Calculated properties

PBEsol gives the (001) surface of orthorhombic CaCl2 [Pnnm] (6.2 Å film) an ionization potential of 6.5 eV. PBE+D3 predicts that CaAs2O6 [P-31m] has an energy of formation of -1.7 eV per atom. r2SCAN gives a (111) film of Zr (zirconium) (about 10 Å thick) a calculated band gap of 0.0 eV. PBEsol gives the neutral Li_i defect in LaYNb2O8 [C2, #5] (24-atom cell, from the pure elements) a defect formation energy of 0.6 eV. r2SCAN predicts that the neutral Vac_B defect in Na3BN2 [P2_1/c, #14] (24-atom cell, from the pure elements) has a defect formation energy of 5.1 eV. LDA predicts that the Ag_Mn defect in MnBr2 (manganese bromide) [C2/m, #12] (1 in 12) (remark: doubtful: the moment doesn't fit the electron count, so bands are partly filled on this k-mesh) has a calculated widest gap near the Fermi level of 1.239 eV and a calculated gap between filled and empty levels of 0.000 eV. In experiments on MnBr2 (P-3m1), the band gap is 4.4 eV (film, 1 layer, 1.7 K, scanning tunnelling spectroscopy). PBEsol predicts that the In2GaAs2Sb (11-20) surface [P3m1, #156] (6.5 Å film) has a mean distance to the nearest neighbour of 2.579 Å, a distance between the film's outermost nuclei of 5.251 Å and a shortest distance between two atoms of 2.429 Å. PBEsol predicts that the Fe_In defect (next to 1 As and 3 P) in ordered InAs0.5P0.5 [P3m1, #156] (1 in 18) (remark: doubtful: the moment doesn't fit the electron count, so bands are partly filled on this k-mesh) has a calculated gap between filled and empty levels of 0.000 eV.